Simulation summary

Compound  Space group  System  Functional  Remark  Result  experimental value
trigonal Zr3VIn2C2  P3m1  -  PET-MAD-S 1.6 (machine-learned potential)  -  B0 103 GPa  -
orthorhombic NbAu5  Cmmm  -  r2SCAN meta-GGA  without LO-TO splitting  highest phonon wavenumber at q = 0 (without LO–TO splitting) 164 1/cm  -
CoAuSn2  P-3m1  -  rMS-RPBEl  -  density of states N(E) averaged over approximately EF ± 0.2 eV 0.526 states/eV per atom; average Fermi velocity 6.601 10⁵ m/s  -
orthorhombic MgGaNO  Pca21  -  HSE06 hybrid DFT  -  theoretical band-gap energy 3.4 eV  -
LuMo5  P4/mmm  +1% uniaxial strain along [100]  HSE06 hybrid DFT  -  theoretical band-gap energy 0.0 eV  -
trigonal In3GaP4  P3m1  -  DFT (PBEsol)  -  lowest Γ-point phonon frequency excluding acoustic modes (imaginary reported as negative) 44.63 1/cm  -
trigonal Ga2AsSb  P3m1  [11-20] axis strained by +2.4%, remaining dimensions unchanged  DFT (PBEsol)  -  lowest Γ-point phonon frequency excluding acoustic modes (imaginary reported as negative) 36.81 1/cm  -
tetragonal ScSb2  I4/mcm  -  MACE-MPA-0 (machine-learned potential)  without LO-TO splitting  highest phonon wavenumber at q = 0 (without LO–TO splitting) 231 1/cm  -
rhombohedral CsRbPtH2  R3m  -  EV93  -  conduction-band effective mass 0.72 mₑ  -
cubic K3TaS4  P-43m  -  HSE06 hybrid DFT  -  theoretical band-gap energy 4.1 eV  -
rhombohedral PbB2ZrS6  R-3  -  HSEsol  -  theoretical band-gap energy 1.9 eV  -
rhombohedral Ga7P3As3Sb  R3m  ε_[0001] = -1.2%, uniaxial  DFT (PBEsol)  without LO-TO splitting  highest phonon wavenumber at q = 0 (without LO–TO splitting) 369 1/cm  -
TiCuAl2  R3m  -  DFT (PBEsol)  -  ρλ figure of merit for basal-plane transport 13.25 10⁻¹⁶ Ω m²; product of resistivity and electron mean free path along the c direction 71.46 10⁻¹⁶ Ω m²; ν (Hill average) 0.297; polycrystalline longitudinal sound velocity 6.354 km/s; vt (polycrystal) 3.412 km/s; Debye temperature derived from elastic moduli 463.1 K  -
Cd3Hg2SeTe4  I-4m2  -  DFT-LDA  -  elastic stiffness constant C33 61.65 GPa; elastic stiffness constant C44 17.70 GPa; ν (Hill average) 0.387; polycrystalline longitudinal sound velocity 3.226 km/s; vt (polycrystal) 1.387 km/s; Debye temperature derived from elastic moduli 147.7 K  -
tetragonal MnSn2 (manganese distannide)  P4/mmm  -  DFT (PBEsol)  not the ground state  lowest Γ-point phonon frequency excluding acoustic modes (imaginary reported as negative) 64.62 1/cm  -
NbRh3  Pm-3m  -1% biaxial strain in the (111) plane  PET-OMat-S (machine-learned potential)  -  E(ε) − E(0) 5.079 meV/atom; mean in-plane stress (negative in compression) -5.641 GPa  -
Sr2GeSe4  Ama2  -2.25% biaxial strain in the (001) plane  GAM  -  theoretical band-gap energy 1.8 eV  unstrained Sr2GeSe4 (Ama2): band gap = 2.0 eV (optical)
tetragonal Zn3SnS4  P4/mmm  -  HSE06 hybrid DFT  without LO-TO splitting  highest phonon wavenumber at q = 0 (without LO–TO splitting) 303 1/cm  -
tetragonal Zr4PdZn  P4/mmm  -  HSE06 hybrid DFT  -  formation energy from the elements -0.4 eV per atom  -
triclinic AlInGa2S4Se2  P1  ε_[010] = +2.4%, uniaxial  MACE-MPA-0 (machine-learned potential)  -  E(ε) − E(0) 1.748 meV/atom; longitudinal stress in uniaxial tension (+) or compression (−) 0.927 GPa  -
Sr3Fe2PbO9  P-3m1  -  DFT-LDA  doubtful: it includes the strain energy of another functional's geometry  formation energy from the elements -2.2 eV per atom  -
trigonal BeCd2Se3  P3m1  -  DFT (PBEsol)  -  formation energy from the elements -0.5 eV per atom  -
MoZn3Ga3  R-3m  -  DFT (PBEsol)  -  density of states N(E) averaged over approximately EF ± 0.2 eV 0.420 states/eV per atom; VRH shear modulus G 67.26 GPa; Young's modulus E in the Hill approximation 169.3 GPa; elastic stiffness constant C11 229.2 GPa; elastic stiffness constant C12 77.45 GPa; elastic stiffness constant C13 58.38 GPa  -
hexagonal BaRh3Al2  P6/mmm  -  SevenNet-0 (machine-learned potential)  -  cell volume per atom 18 Å³ per atom  -
TaW3Mo4  Pmm2  -  r2SCAN meta-GGA  -  intrinsic resistivity at 300 K 19 micro-ohm cm  -
rhombohedral Zn2Ni3Si  R-3m  -  r2SCAN+rVV10  -  formation energy from the elements -0.3 eV per atom  -
rhombohedral CdSe (cadmium selenide)  R3m  ε_[1-100] = -1%, uniaxial  HSE06 hybrid DFT  -  lowest Γ-point phonon frequency excluding acoustic modes (imaginary reported as negative) 25.52 1/cm  -
rhombohedral Ga3AlN3P  R3m  under biaxial strain of +1% in the (0001) plane  r2SCAN+SOC  -  theoretical minimum direct band gap 0.498 eV  -
orthorhombic WMoIrCo  Pmmm  -  HISS  without LO-TO splitting  highest phonon wavenumber at q = 0 (without LO–TO splitting) 250 1/cm  -
TaNb3Mo4  Pmmm  +0.8% uniaxial strain along [010]  r2SCAN meta-GGA  -  maximum first-shell Mo–neighbour separation r_max 2.800 angstrom; mean lateral strain ε_lat -0.277 %  -
monoclinic Al5NPAs3  Cm  -  DFT (PBEsol)  -  cell volume per atom 19 Å³ per atom  -
tetragonal Sr5OSe4  I4/mmm  external pressure of 1 GPa  HSE06 hybrid DFT  -  theoretical band-gap energy 2.7 eV  -